DFT results

crystal & space group & case & method & remark & result & lab value \\
\hline
stannite-type Cu2MgS4Sn & - & - & DFT-PBEsol & doubtful & isotropic average of the lattice thermal conductivity tensor at room temperature 6.976 W/m-K; lattice contribution to the thermal conductivity normal to the c axis at room temperature 7.252 W/m-K; κph ∥ c at room temperature 6.424 W/m-K; isotopically pure lattice thermal conductivity κ_pure at room temperature, averaged over x, y and z 7.074 W/m-K & - \\
SrCa2Mg6N6 & P-31m & - & PET-OMAD-S (machine-learned potential) & - & isotropic average of the lattice thermal conductivity tensor at room temperature 8.657 W/m-K; lattice contribution to the thermal conductivity normal to the c axis at room temperature 9.207 W/m-K; κph ∥ c at room temperature 7.556 W/m-K; isotopically pure lattice thermal conductivity κ_pure at room temperature, averaged over x, y and z 8.790 W/m-K & - \\
La2S2Te & Immm & - & DFT-PBEsol & doubtful & isotropic average of the lattice thermal conductivity tensor at room temperature 3.124 W/m-K; isotopically pure lattice thermal conductivity κ_pure at room temperature, averaged over x, y and z 3.148 W/m-K & - \\
LaLuO3 & R-3 & - & PET-OMat-S+D3(BJ) (machine-learned potential) & - & isotropic average of the lattice thermal conductivity tensor at room temperature 6.932 W/m-K; lattice contribution to the thermal conductivity normal to the c axis at room temperature 7.217 W/m-K; κph ∥ c at room temperature 6.362 W/m-K; isotopically pure lattice thermal conductivity κ_pure at room temperature, averaged over x, y and z 6.933 W/m-K & - \\
GeMgP2 & P-4m2 & - & PET-OMat-S (machine-learned potential) & - & isotropic average of the lattice thermal conductivity tensor at room temperature 24.18 W/m-K; lattice contribution to the thermal conductivity normal to the c axis at room temperature 27.02 W/m-K; κph ∥ c at room temperature 18.50 W/m-K; isotopically pure lattice thermal conductivity κ_pure at room temperature, averaged over x, y and z 25.55 W/m-K & - \\
ordered Cd0.5Hg0.5Se0.5Te0.5 & Pmm2 & - & PET-OMAD-S (machine-learned potential) & - & isotropic average of the lattice thermal conductivity tensor at room temperature 0.810 W/m-K; isotopically pure lattice thermal conductivity κ_pure at room temperature, averaged over x, y and z 0.812 W/m-K & - \\
α-SnS & Pnma & -2% biaxial strain in the (100) plane & PET-OMAD-S (machine-learned potential) & doubtful: it relaxed to a cell whose proportions differ from the given one's by over 8% & isotropic average of the lattice thermal conductivity tensor at room temperature 2.041 W/m-K; isotopically pure lattice thermal conductivity κ_pure at room temperature, averaged over x, y and z 2.059 W/m-K & unstrained SnS (Pnma): thermal conductivity 2.42 W/(m K) (single crystal, 300 K, light flash and DSC) \\
ordered CdS0.5Se0.5 & R3m & - & PET-MAD-S 1.6 (machine-learned potential) & - & isotropic average of the lattice thermal conductivity tensor at room temperature 8.281 W/m-K; lattice contribution to the thermal conductivity normal to the c axis at room temperature 7.862 W/m-K; κph ∥ c at room temperature 9.120 W/m-K; isotopically pure lattice thermal conductivity κ_pure at room temperature, averaged over x, y and z 8.500 W/m-K & - \\
Cd3SeTe2 & Pmm2 & - & PET-MAD-S 1.6 (machine-learned potential) & - & isotropic average of the lattice thermal conductivity tensor at room temperature 3.522 W/m-K; isotopically pure lattice thermal conductivity κ_pure at room temperature, averaged over x, y and z 3.562 W/m-K & - \\
zinc-blende BP & F-43m & -3.6% uniaxial strain along [001] & PET-OMAD-S (machine-learned potential) & - & isotropic average of the lattice thermal conductivity tensor at room temperature 488.2 W/m-K; lattice contribution to the thermal conductivity normal to the c axis at room temperature 507.2 W/m-K; κph ∥ c at room temperature 450.3 W/m-K; isotopically pure lattice thermal conductivity κ_pure at room temperature, averaged over x, y and z 544.6 W/m-K & unstrained BP (cubic, F-43m): thermal conductivity 500 W/(m K) (298 K); unstrained BP (zincblende, F-43m): thermal conductivity 4.6 W/(cm K) \\
ordered In0.4Al0.6N & R-3m & under uniaxial strain of +1% in the [11-20] direction & PET-OMAD-S (machine-learned potential) & - & isotropic average of the lattice thermal conductivity tensor at room temperature 8.954 W/m-K; lattice contribution to the thermal conductivity normal to the c axis at room temperature 10.31 W/m-K; κph ∥ c at room temperature 6.246 W/m-K; isotopically pure lattice thermal conductivity κ_pure at room temperature, averaged over x, y and z 8.962 W/m-K & - \\
LaSi2TaO8 & I-4 & - & DFT-r2SCAN & doubtful: two programs disagree under PBEsol & isotropic average of the lattice thermal conductivity tensor at room temperature 3.327 W/m-K; lattice contribution to the thermal conductivity normal to the c axis at room temperature 3.914 W/m-K; κph ∥ c at room temperature 2.154 W/m-K; isotopically pure lattice thermal conductivity κ_pure at room temperature, averaged over x, y and z 3.331 W/m-K & - \\
In2N5Sc2Y & R-3m & -0.75% (0001) biaxial strain & PET-OMAD-S+D3(BJ) (machine-learned potential) & - & isotropic average of the lattice thermal conductivity tensor at room temperature 11.63 W/m-K; lattice contribution to the thermal conductivity normal to the c axis at room temperature 13.12 W/m-K; κph ∥ c at room temperature 8.662 W/m-K; isotopically pure lattice thermal conductivity κ_pure at room temperature, averaged over x, y and z 11.64 W/m-K & - \\
S5Sr6 & C2/m & - & PET-MAD-S 1.6+D3(BJ) (machine-learned potential) & - & isotropic average of the lattice thermal conductivity tensor at room temperature 7.274 W/m-K; isotopically pure lattice thermal conductivity κ_pure at room temperature, averaged over x, y and z 7.317 W/m-K & - \\
ordered Ga0.5Al0.5P0.5Sb0.5 & P-4m2 & at 1.5 GPa & PET-MAD-S 1.6+D3(BJ) (machine-learned potential) & - & isotropic average of the lattice thermal conductivity tensor at room temperature 23.56 W/m-K; lattice contribution to the thermal conductivity normal to the c axis at room temperature 26.75 W/m-K; κph ∥ c at room temperature 17.19 W/m-K; isotopically pure lattice thermal conductivity κ_pure at room temperature, averaged over x, y and z 24.18 W/m-K & - \\
Al3AsSb2 & P3m1 & at 0.5 GPa & PET-OMAD-S (machine-learned potential) & - & isotropic average of the lattice thermal conductivity tensor at room temperature 27.30 W/m-K; lattice contribution to the thermal conductivity normal to the c axis at room temperature 28.94 W/m-K; κph ∥ c at room temperature 24.02 W/m-K; isotopically pure lattice thermal conductivity κ_pure at room temperature, averaged over x, y and z 27.70 W/m-K & - \\
ordered SrSe0.5Te0.5 & R-3m & - & PET-OMAD-S (machine-learned potential) & - & isotropic average of the lattice thermal conductivity tensor at room temperature 6.554 W/m-K; lattice contribution to the thermal conductivity normal to the c axis at room temperature 6.202 W/m-K; κph ∥ c at room temperature 7.257 W/m-K; isotopically pure lattice thermal conductivity κ_pure at room temperature, averaged over x, y and z 6.761 W/m-K & - \\
wurtzite ZnTe & P63mc & - & PET-MAD-S 1.6 (machine-learned potential) & - & isotropic average of the lattice thermal conductivity tensor at room temperature 24.47 W/m-K; lattice contribution to the thermal conductivity normal to the c axis at room temperature 24.47 W/m-K; κph ∥ c at room temperature 24.48 W/m-K; isotopically pure lattice thermal conductivity κ_pure at room temperature, averaged over x, y and z 25.62 W/m-K & ZnTe (F-43m): thermal conductivity 18 W/(m K) (300 K), thermal conductivity 18 W/(m K) (300 K, lattice part) \\
ordered MgS0.5Se0.5 & R-3m & - & PET-OMat-S (machine-learned potential) & - & isotropic average of the lattice thermal conductivity tensor at room temperature 4.544 W/m-K; lattice contribution to the thermal conductivity normal to the c axis at room temperature 4.392 W/m-K; κph ∥ c at room temperature 4.849 W/m-K; isotopically pure lattice thermal conductivity κ_pure at room temperature, averaged over x, y and z 4.647 W/m-K & - \\
B7N5P2 & I-4m2 & at 5 GPa & PET-OMat-S+D3(BJ) (machine-learned potential) & - & isotropic average of the lattice thermal conductivity tensor at room temperature 185.4 W/m-K; lattice contribution to the thermal conductivity normal to the c axis at room temperature 232.3 W/m-K; isotopically pure lattice thermal conductivity κ_pure at room temperature, averaged over x, y and z 212.0 W/m-K & - \\
rocksalt BaTe & - & - & DFT-PBEsol & - & isotropic average of the lattice thermal conductivity tensor at room temperature 8.149 W/m-K; isotopically pure lattice thermal conductivity κ_pure at room temperature, averaged over x, y and z 8.383 W/m-K & - \\
ordered Al0.5Ga0.5N & P3m1 & superlattice with 4/4 periodicity & PET-OMat-S+D3(BJ) (machine-learned potential) & - & isotropic average of the lattice thermal conductivity tensor at room temperature 125.7 W/m-K; lattice contribution to the thermal conductivity normal to the c axis at room temperature 161.4 W/m-K; κph ∥ c at room temperature 54.26 W/m-K; isotopically pure lattice thermal conductivity κ_pure at room temperature, averaged over x, y and z 137.2 W/m-K & - \\
Cl2SSr2 & P-3m1 & - & rev-vdW-DF2 & doubtful: two programs disagree under rev-vdW-DF2 & isotropic average of the lattice thermal conductivity tensor at room temperature 1.822 W/m-K; lattice contribution to the thermal conductivity normal to the c axis at room temperature 2.040 W/m-K; κph ∥ c at room temperature 1.385 W/m-K; isotopically pure lattice thermal conductivity κ_pure at room temperature, averaged over x, y and z 1.829 W/m-K & - \\
normal spinel Mg2TiO4 & Fd-3m & - & DFT-PBEsol & - & isotropic average of the lattice thermal conductivity tensor at room temperature 25.92 W/m-K; isotopically pure lattice thermal conductivity κ_pure at room temperature, averaged over x, y and z 26.48 W/m-K & - \\
GaAlAs2 & P21/m & - & PET-MAD-S 1.6+D3(BJ) (machine-learned potential) & - & isotropic average of the lattice thermal conductivity tensor at room temperature 33.46 W/m-K; isotopically pure lattice thermal conductivity κ_pure at room temperature, averaged over x, y and z 33.97 W/m-K & Al0.5Ga0.5As (alloy, F-43m): thermal conductivity 11 W/(m K) (alloy) \\
wurtzite BeSe & P63mc & - & PET-OMat-S (machine-learned potential) & - & isotropic average of the lattice thermal conductivity tensor at room temperature 82.66 W/m-K; lattice contribution to the thermal conductivity normal to the c axis at room temperature 83.65 W/m-K; κph ∥ c at room temperature 80.67 W/m-K; isotopically pure lattice thermal conductivity κ_pure at room temperature, averaged over x, y and z 192.5 W/m-K & - \\
ordered Mg0.25Cd0.5Hg0.25S & I-42m & - & DFT-PBEsol & doubtful: two programs disagree under PBEsol & isotropic average of the lattice thermal conductivity tensor at room temperature 3.027 W/m-K; κph ∥ c at room temperature 2.559 W/m-K; isotopically pure lattice thermal conductivity κ_pure at room temperature, averaged over x, y and z 3.066 W/m-K & - \\
half-Heusler AsHfRh & - & - & PET-OMat-S (machine-learned potential) & doubtful & isotropic average of the lattice thermal conductivity tensor at room temperature 14.90 W/m-K; isotopically pure lattice thermal conductivity κ_pure at room temperature, averaged over x, y and z 14.96 W/m-K & - \\
wurtzite GaN & P63mc & - & DFT-PBEsol & - & isotropic average of the lattice thermal conductivity tensor at room temperature 223.9 W/m-K; lattice contribution to the thermal conductivity normal to the c axis at room temperature 221.9 W/m-K; κph ∥ c at room temperature 227.8 W/m-K; isotopically pure lattice thermal conductivity κ_pure at room temperature, averaged over x, y and z 304.8 W/m-K & thermal conductivity 2 W/(cm K), or 200 W/(m K) (approximate), thermal conductivity 200 W/(m K) (single crystal, 1e+18 carriers per cm³, in the basal plane, 298 K, n-type, laser flash), thermal conductivity 225 W/(m K) (wurtzite, along c, low defect density, natural isotopes) \\
thortveitite (O7Sc2Si2) & - & - & DFT-r2SCAN & doubtful: two programs disagree under PBEsol & isotropic average of the lattice thermal conductivity tensor at room temperature 10.28 W/m-K; isotopically pure lattice thermal conductivity κ_pure at room temperature, averaged over x, y and z 10.29 W/m-K & thermal conductivity 9.3 W/(m K) (polycrystal, 295 K, steady-state thermoreflectance) \\
CSi7 & I-42m & at 2.5 GPa & PET-OMat-S (machine-learned potential) & - & isotropic average of the lattice thermal conductivity tensor at room temperature 85.16 W/m-K; lattice contribution to the thermal conductivity normal to the c axis at room temperature 90.45 W/m-K; κph ∥ c at room temperature 74.58 W/m-K; isotopically pure lattice thermal conductivity κ_pure at room temperature, averaged over x, y and z 89.30 W/m-K & - \\
Mg3ZnO4 & P4/nmm & -1.5% biaxial strain in the (001) plane & DFT-r2SCAN & - & isotropic average of the lattice thermal conductivity tensor at room temperature 22.89 W/m-K; lattice contribution to the thermal conductivity normal to the c axis at room temperature 26.48 W/m-K; κph ∥ c at room temperature 15.71 W/m-K; isotopically pure lattice thermal conductivity κ_pure at room temperature, averaged over x, y and z 24.04 W/m-K & - \\